Ti2AlO5 in Cmcm, (001) surface, 4.8 Å film
functional: BLYP+U
work function: 3.35 eV

NbRu₂Fe in #225
functional: r2SCAN
density of states within about 0.4 eV of the Fermi level: 0.432 states/eV per atom
spin polarisation near the Fermi level: -31.30 %
largest spin moment on one atom: 3.419 μB

Ir4CuAl5 in P4/mmm, Au substituting for Cu, 1 in 4
functional: HSE06
substitution energy: 0.11 eV

kotulskite (PdTe), point defect Cl_Te, 1 in every 16 substituted
functional: PET-MAD-S 1.6 (machine-learned potential)
substitution energy: -0.11 eV

HfSn₂S₃Se₃ in #146, neutral point defect V_Se, 36-atom supercell
functional: r²SCAN+D3(BJ)
mean outward shift of the defect site's first shell of neighbours: 0.297 Å
largest shift of a host atom: 0.334 Å

orthorhombic GeS, nanosheet, N = 4 layers
functional: rev-vdW-DF2
calculated smallest direct gap: 1.301 eV
experiment: bulk GeS (Pnma): smallest direct gap = 1.7 eV (single crystal, 20 K, photoreflectance)

V₂Sn(101) slab in #139, 6.1 Å thin film
functional: LDA
remark: doubtful: it includes the strain energy of another functional's geometry
surface energy: 2.21 J/m²

CaTi₂O₄ in #63, point defect Ga_Ti, 1 in every 12 substituted
functional: LDA
density of states within about 0.4 eV of the Fermi level: 0.415 states/eV per atom

CsCl-type HfRu(110) slab, 13.6 Å thin film
functional: r2SCAN
density of states within about 0.2 eV of the Fermi level: 0.496 states/eV per atom

NaCl-type NpP
functional: r2SCAN
density of states within about 0.4 eV of the Fermi level: 1.305 states/eV per atom
spin polarisation near the Fermi level: 81.19 %
largest spin moment on one atom: 3.407 μB
experiment: ordered moment = 2.3 μB (NaCl type, for Np, larger of two moments in 3+3- structure)

GeO₂(001) slab in #12, 6.0 Å thin film
functional: HISS
calculated smallest direct gap: 5.971 eV
experiment: bulk GeO2 (rutile, P42/mnm): band gap = 4.68 eV (10 K, optical absorption)

Au₇CdAg₂ in #12
functional: PET-MAD-S 1.6 (machine-learned potential)
bulk modulus: 106 GPa